Sm2GeB2O8 (Pbcn): calculated and measured properties

Volume
- calculated, r2SCAN meta-GGA: 10.9 Å³/atom
- experiment: 10.91 Å³/atom (293 K, diffraction)